Computed values

PBEsol run on trigonal barium iron iridium oxide (BaFeIrO6) [P312], 1.5 GPa finished: V/N = 13.7 Å³/atom
MACE-MPA-0 (machine-learned potential) run on monoclinic RbSeO2F [P2_1/m], +1.6% biaxial strain parallel to (001) finished: V/N = 23.3 Å³/atom
PBEsol run on Heusler Co2MnGa finished: V/N = 11.2 Å³/atom
r2SCAN+D3(BJ) run on monoclinic C8H10P2 [P2_1/c], 4 GPa finished: V/N = 8.6 Å³/atom
HSE06 run on monoclinic ordered Mn8Sn0.5Ge0.5 [C2/m] finished: V/N = 11.0 Å³/atom
r2SCAN run on rhombohedral ordered Ta0.25Nb0.75Fe2 [R3m], spin-unpolarized finished: V/N = 12.5 Å³/atom
r2SCAN run on orthorhombic beryllium mercury copper sulfide (BeHgCuS3) [Imm2] finished: V/N = 18.7 Å³/atom
PET-MAD-S 1.6 (machine-learned potential) run on Nb2W2CN2 [C2], Imm2 order finished: V/N = 11.6 Å³/atom
PET-OMat-S (machine-learned potential) run on tetragonal Ti2Fe2RhPdAl2 [P-4m2] finished: V/N = 13.5 Å³/atom
rVV10 run on monoclinic Hf2ReS3Se3 [Cm] finished: V/N = 22.3 Å³/atom
r2SCAN run on rhombohedral strontium copper fluoride (SrCu6F8) [R-3], +2.25% biaxial strain parallel to (0001) finished: V/N = 12.6 Å³/atom
PBEsol run on tetragonal intermetallic MnNiAg6 [I4/mmm], 12 GPa finished: V/N = 14.5 Å³/atom
PBEsol run on monoclinic cesium barium lead telluride (Cs2BaPb2Te4) [C2/m] finished: V/N = 42.4 Å³/atom
MACE-MPA-0 (machine-learned potential) run on Ti4PtNiAl6 [Imm2] finished: V/N = 15.2 Å³/atom
PBEsol run on Mg3Au2Zn [Cmmm] finished: V/N = 17.2 Å³/atom
rev-vdW-DF2 run on trigonal SiBi4Te7 [P-3m1], +0.75% biaxial strain parallel to (0001) finished: V/N = 33.2 Å³/atom
vdW-DF2 run on orthorhombic intermetallic Mo2Co3Al [Cmmm], 2 GPa finished: V/N = 13.2 Å³/atom
r2SCAN run on alpha-MnMoO4-type CrVO4 [C2/m] finished: V/N = 11.8 Å³/atom [observed: volume 11.66 Å³/atom (293 K, diffraction)]
r2SCAN run on trigonal SrSbAsO6 [P312] finished: V/N = 13.5 Å³/atom
MACE-MPA-0+D3(BJ) (machine-learned potential) run on cubic krypton [Fm-3m], 4.5 GPa finished: V/N = 25.8 Å³/atom
HSE06 run on triclinic BeAg2SnTe3S [P1] finished: V/N = 27.8 Å³/atom
PBEsol run on tetragonal intermetallic UNiBi2 [P4/nmm] (remark: not the ground state) finished: V/N = 22.5 Å³/atom
PBEsol run on Ni2MnGa [I4/mmm], at 10 GPa finished: V/N = 11.1 Å³/atom
rigid-ion Morse (force field) run on orthorhombic barium zirconium titanium oxide (Ba3ZrTi2O9) [Amm2], -1% biaxial strain parallel to (001) (remark: doubtful) finished: V/N = 13.3 Å³/atom